Simulation summary

α-germanium(IV) nitride by DFT-HSE06 => calculated energy band gap 3.81 eV
NaNiO2 (space group P21/c), +3% shear strain between [100] and [010] by HSE12s => calculated energy band gap 2.48 eV
GeSe2 (space group P63mc) by optB88-vdW => atomic volume 23.2 A^3/atom
tetragonal ScCuRhSi2 (space group No. 119) by r2SCAN-L => density of states within about 0.2 eV of the Fermi energy 0.627 states/eV per atom
B20 RuGe, -1% uniaxial deformation along [111] by GLLB-SC (remark: doubtful: the gap is so narrow that the bands may be crossed or inverted) => calculated Eg^dir 0.280 eV [lab value: unstrained RuGe (B20 cubic, P213): band gap 0.15 eV (ceramic, electrical resistivity)]
orthorhombic MnPd5 (space group No. 65) by DFT-r2SCAN (remark: without LO-TO splitting) => highest Γ-point phonon frequency 214 cm-1
orthorhombic Mg2NbO3 (space group No. 71), keeping the Mg2VO3 lattice by DFT-r2SCAN => calculated energy band gap 0.00 eV
rhombohedral InAlN2 (space group No. 166) by r2SCAN-L => atomic volume 10.5 A^3/atom
monoclinic TaMo5 (space group No. 10), +2% strain along [100], no Poisson relaxation by DFT-r2SCAN (remark: without LO-TO splitting) => highest Γ-point phonon frequency 270 cm-1
tetragonal Be2CdPbSe4 (space group No. 82) by PET-OMat-S (machine-learned potential) => ΔHf -0.57 eV/atom
orthorhombic MgZr3N (space group No. 47) by DFT-r2SCAN (remark: without LO-TO splitting) => highest Γ-point phonon frequency 564 cm-1
Pt9Al2Ga (space group P-3m1) by r2SCAN+rVV10 => density of states within about 0.4 eV of the Fermi energy 0.572 states/eV per atom
orthorhombic CaN6 (space group No. 70) by SG4 => ΔHf -0.19 eV/atom [lab value: formation enthalpy 3.5 kcal/mol, or 0.0217 eV/atom (298 K)]
tetragonal VAu4 (space group No. 139) by PBEsol+DMFT => highest long-lived on-site d-electron moment in the paramagnetic (PM) phase 1.559 Bohr magnetons, largest unscreened (instantaneous) d-shell local moment 2.434 Bohr magnetons, mass enhancement m*/m 2.380
AlIn3P3Sb (space group Pm), +2.4% uniaxial strain along [100] by PET-MAD-S 1.6 (machine-learned potential) => energy difference ΔE with respect to the unstrained lattice 2.612 meV atom⁻¹, tension-positive uniaxial stress 1.358 GPa
cubic AuGaSn (space group No. 216) by MS-B86bl => ΔHf -0.23 eV/atom
orthorhombic NbNi2Ga (space group No. 71) by HISS => calculated energy band gap 0.00 eV [lab value: NbNi2Ga (Heusler, Fm-3m): band gap 0 eV (a metal, no gap)]
rhombohedral RbKSe6At2 (space group No. 146) by DFT-PBEsol => minimum optical phonon frequency ω_min at the Γ point (imaginary modes negative) 12.90 cm-1
monoclinic Cs2Al2As2S (space group No. 12) by DFT-r2SCAN (remark: doubtful: two programs disagree under PBEsol) => electron effective mass m* 0.37 m0
tetragonal CaZnGa2Al (space group No. 119), ε_biax = +1.5% in the (001) plane by r2SCAN+SOC => atomic volume 19.5 A^3/atom
tetragonal Cs2PbCl5Br (space group No. 107) by PET-OMat-S+D3(BJ) (machine-learned potential) => atomic volume 33.2 A^3/atom
trigonal TiSn3C4 (space group No. 156) by PET-MAD-S 1.6 (machine-learned potential) => arithmetic mean of the Voigt and Reuss shear moduli 74.59 GPa, VRH-averaged elastic modulus E 191.1 GPa, elastic stiffness constant C11 264.3 GPa, elastic stiffness constant C12 105.3 GPa, elastic stiffness constant C13 75.11 GPa, elastic stiffness constant C33 270.2 GPa
RhCo2Sn (space group P4/mmm) by r2SCAN+rVV10 => density of states within about 0.2 eV of the Fermi energy 0.454 states/eV per atom, average Fermi velocity 3.813 10⁵ m/s, electron spin polarization in an energy window around EF -48.39 %, maximum site-projected spin moment 1.802 Bohr magnetons
orthorhombic Mo5Ru3 (space group No. 65) by DFT-HSE06 => minimum optical phonon frequency ω_min at the Γ point (imaginary modes negative) -42.33 cm-1